Compound & Symmetry & Case & Functional & Result & experimental value \\
\hline
Er2SnSb2 & P4/nmm & - & DFT (r2SCAN) & average volume per atom 27.7 Å³ per atom & - \\
NaZnSiO4H & P212121 & - & r²SCAN+rVV10 & computed direct gap E$_g$^dir 4.17 eV & - \\
LaZn$_2$ & Imma & - & DFT-PBE & average volume per atom 22.5 Å³ per atom & volume 23.00 Å³/atom (diffraction) \\
beta-InSe & P6$_3$/mmc & - & hybrid DFT (HSE06) & computed direct gap E$_g$^dir 1.07 eV & band gap 1.34 eV (as the energy of the lowest free exciton, at 17 K, by optical absorption, on a single crystal) \\
Ba$_2$NiPoO$_6$ & Fm$\bar{3}$m & pH: 7 & a Pourbaix diagram (r²SCAN+U, with tabulated energies of ions and oxides) & Gibbs free energy relative to the stable Pourbaix phases at 1.23 V and pH 7 0.23 eV per atom; proportion of atoms other than O and H forming aqueous or gaseous species at 1.23 V and pH 7 75 %; volume of O-bearing solid corrosion products normalized to the volume of material consumed (pH 7, 1.23 V) 0.3 & - \\
AlPO4 & C2 & - & DFT (r2SCAN) & computed direct gap E$_g$^dir 6.42 eV & - \\
Tl$_2$Cd$_3$(CN$_2$)$_4$ & C2/m & - & r²SCAN+rVV10 & volumetric mass density 5.79 g/cm³; decomposition energy (negative if stable) 29 meV/atom; cohesive energy 4.59 eV per atom & - \\
RbBrCl$_3$ & I4/mmm & - & DFT (r2SCAN) & magnetic moment per atom 0.00 μ_B/atom & - \\
K$_4$BeAs$_2$ & R$\bar{3}$m & - & G0W0 from r²SCAN & computed direct–fundamental quasiparticle gap difference (G₀W₀, electron–hole interaction neglected) 0.02 eV & - \\
SrZn$_2$Ge$_2$ & I4/mmm & - & DFT (r2SCAN) & magnetic moment per atom 0.00 μ_B/atom & - \\
Ba$_3$(BO$_3$)P & R3m & - & r²SCAN+rVV10 & average volume per atom 22.2 Å³ per atom & Ba3(BO3)P (P63/mmc): volume 22.13 Å³/atom (diffraction) \\
Sc$_7$Cl$_{12}$ & R3 & - & DFT (r2SCAN) & volumetric mass density 2.82 g/cm³; cohesive energy 4.40 eV per atom & - \\
MgTeO$_3$ & R$\bar{3}$ & - & hybrid DFT (HSE06) & computed direct gap E$_g$^dir 4.96 eV & - \\
K$_2$MgBr$_4$ & I4/mmm & - & DFT (r2SCAN) & average volume per atom 32.6 Å³ per atom & - \\
PtH & P6$_3$/mmc & - & DFT (r2SCAN) & formation enthalpy 0.28 eV per atom & - \\
chalcopyrite GaAlAs2 & I-42d & - & r²SCANh & formation enthalpy -0.56 eV per atom & - \\
NaH2(BH4) & Fdd2 & - & hybrid DFT (HSE06) & computed band gap 7.77 eV & - \\
Mn$_7$Al$_2$O$_{10}$ & C2 & - & r²SCAN+U & computed band gap 1.52 eV & - \\
MoPt & P4/mmm & - & DFT (r2SCAN) & formation enthalpy -0.28 eV per atom & - \\
ScTaIr4Si2 & Amm2 & - & DFT (r2SCAN) & average volume per atom 14.9 Å³ per atom & - \\
KSnF$_3$ & Pnma & non-spin-polarized & DFT (r2SCAN) & average volume per atom 18.7 Å³ per atom & KSnF3 (P-1): volume 19.00 Å³/atom (293 K, diffraction) \\
Li$_2$BaMgN$_2$ & P$\bar{4}$m2 & - & DFT (r2SCAN) & volumetric mass density 3.68 g/cm³; cohesive energy 3.33 eV per atom & - \\
MgRh$_7$H$_2$ & Fm$\bar{3}$m & - & DFT-PBE & magnetic moment per atom 0.00 μ_B/atom & - \\
TbAu2Si2 & I4/mmm & - & DFT (r2SCAN) & formation enthalpy -0.61 eV per atom & - \\